Calculated properties

We ran HSE06 hybrid DFT on the (110) surface of AlSb (F-43m) (17.4 Å film) and found that its conduction band minimum below the vacuum level is 4.00 eV. Experiment gives it an electron affinity of 3.65 eV (single crystal, (110) face, photoelectric threshold minus gap). We ran optB88-vdW on a FeSi-type SnRh(001) slab (7.6 Å thin film) (remark: doubtful: it includes the strain energy of another functional's geometry) and found that its E_surf is 0.87 J m⁻². We ran r2SCAN meta-GGA on a Mo₂Nb(10-10) slab (P-3m1, No. 164) (7.7 Å thin film) and found that its E_surf is 3.06 J m⁻². When Be_P in a sheet of MnPTe₃ (1-in-6 replacement) is calculated with DFT (PBE), the length of lattice vector a is 6.787 Å, the thickness d from the bottommost to the topmost atom is 3.590 Å, the average distance from the dopant site to its 4 nearest neighbors is 2.314 Å and the ΔA_atom/A_atom is -0.896 %. We ran PET-OMAD-S+D3(BJ) (machine-learned potential) on NbS2Cl2 (C2/m) and found that its formation energy from the elements is -1.21 eV/atom. We ran DFT (PBEsol) on V_Rb⁰ in MnRb₂Te₂ (C2/c, No. 15) (relative to the pure elements, supercell of 30 atoms) and found that its energy of formation is 2.17 eV. When InScN₂ (P3m1, No. 156) is calculated with DFT (PBEsol), the compression modulus is 139 GPa. We ran PBE+D3(BJ) on Sn₂HfS₄Se₂ (Cm, No. 8) and found that its formation energy from the elements is -0.82 eV/atom. We ran WC on a L10 PtFe(110) slab (11.4 Å thin film) and found that its density of states within about 0.2 eV of the Fermi energy is 0.872 states/eV per atom and its largest atomic spin magnetic moment is 3.167 Bohr magnetons. When Zn₂CdMgO₄ (P3m1, No. 156) is calculated with SevenNet-l3i5+D3(BJ) (machine-learned potential), the G_H is 31.24 GPa, the Young's modulus E in the Hill approximation is 86.25 GPa, the elastic stiffness c11 is 161.1 GPa, the elastic stiffness c12 is 98.00 GPa, the elastic stiffness c13 is 94.15 GPa and the elastic stiffness c33 is 192.2 GPa. When Te_S (site 2 of 3) in a sheet of Ge₂S₃Se (1-in-18 replacement) is calculated with PBEsol+D3(BJ) (remark: doubtful), the conduction band minimum below the vacuum level is 5.86 eV. We ran DFT-LDA on Ga₂ZrHf₃ (Fmm2, No. 42) (remark: doubtful: it includes the strain energy of another functional's geometry) and found that its ΔH_mix relative to Zr₂Ga (I4/mcm) and Hf₂Ga (I4/mcm) is 3.325 meV/atom. We ran RPBE on CoMnTi₂ (P4/mmm, No. 123) and found that its largest atomic spin magnetic moment is 0.353 Bohr magnetons. We ran DFT (PBE) on NbZrCN (R3m, No. 160) and found that its density of states within about 0.4 eV of the Fermi energy is 0.330 states/eV per atom. When a free-standing 2D crystal of GeBi₂Te₄ (R-3m, No. 166) (2 monolayers) is calculated with HSEsol, the conduction band minimum below the vacuum level is 4.41 eV. When V_O⁰ (site 1 of 2) in ZnMgO₂ (Pmc2₁, No. 26) (relative to the pure elements, supercell of 32 atoms) is calculated with PBE+D3 (remark: doubtful: it includes the strain energy of another functional's geometry), the energy of formation is 5.16 eV. We ran DFT (PBEsol) on Nb₄C₃ (R3m, No. 160) and found that its density of states within about 0.2 eV of the Fermi energy is 0.438 states/eV per atom. We ran r2SCAN meta-GGA on AlGaAsSb (Pmm2, No. 25) (-3% biaxial strain in the (001) plane, {001} in the parent tetragonal cell) and found that its calculated largest spacing between adjacent energy levels near the Fermi level is 0.314 eV and its calculated electronic gap between occupied and empty levels is 0.314 eV. We ran DFT (PBE) on a (11-20) film of MgLu (about 10 Å thick, with Y for the outermost Lu) and found that its WF is 3.11 eV. When Li₆Sb₂Se₃S₃ (P1, No. 1) is calculated with PET-OMat-S (machine-learned potential), the compression modulus is 20 GPa. We ran DFT (PBEsol) on a RuHfSr₂O₆(100) slab (I4/m, No. 87) (5.6 Å thin film) and found that its largest atomic spin magnetic moment is 0.858 Bohr magnetons. When Liᵢ⁰ in Zn₅Mg₂O₇ (R3m, No. 160) (42-atom simulation cell) is calculated with r2SCAN meta-GGA, the largest displacement magnitude among host-lattice atoms is 0.178 Å. We ran SevenNet-0 (machine-learned potential) on AlMn₈Nb₃ (P3m1, No. 156) and found that its formation energy from the elements is -0.20 eV/atom. When a (10-10)-oriented film of CdSe (≈15-Å-thick layer) is calculated with PBE0@PBE, the calculated electronic band gap is 2.47 eV. We ran WC on a TiWO₄(100) slab (I-4m2, No. 119) (7.7 Å thin film) and found that its E_surf is 1.09 J m⁻². We ran rigid-ion Morse (force field) on a rock-salt ZnO(110) slab (9.1 Å thin film) and found that its E_surf is 1.94 J m⁻². We ran DFT (PBEsol) on a Cu₃Ni₂(001) slab (Immm, No. 71) (6.2 Å thin film) (remark: doubtful) and found that its density of states within about 0.2 eV of the Fermi energy is 1.047 states/eV per atom. We ran MACE-MPA-0+D3(BJ) (machine-learned potential) on Ga₂PSb (Pmc2₁, No. 26) and found that its G_H is 36.74 GPa, its Young's modulus E in the Hill approximation is 94.06 GPa, its polycrystalline Poisson's ratio ν (Hill average) is 0.280, its H_V (empirical estimate) is 5.547 GPa, its aggregate compressional wave velocity V_P is 4.901 km/s and its polycrystalline shear wave velocity is 2.708 km/s. We ran DFT (PBEsol) on chalcopyrite SnCdP₂ and found that its CBM effective mass is 0.04 m_e. In the lab, it shows an electron mass of 0.036 m_e (chalcopyrite, 300 K). We ran MACE-MPA-0 (machine-learned potential) on diamond cubic Si and found that its mean atomic volume is 20.4 Å^3/atom. Experimentally, it has a volume of 20.02 Å³/atom (300 K, diffraction). We ran DFT (PBEsol) on YHo3N4 (Pm-3m) and found that its mass density is 9.495 g/cm3, its average distance from each atom to its closest neighbor is 2.409 Å, its length of lattice vector a is 4.819 Å, its average distance from Ho to its 6 nearest neighbors is 2.409 Å and its average distance from Y to its 6 nearest neighbors is 2.409 Å. We ran r2SCAN meta-GGA on Sr_Ac in AcCl₃ (P6₃/m, No. 176) (with 25% strontium) and found that its length of lattice vector a is 7.721 Å, its unit cell dimension c is 4.535 Å, its average distance from the dopant site to its 9 nearest neighbors is 3.058 Å and its volume change per atom is -0.419 %.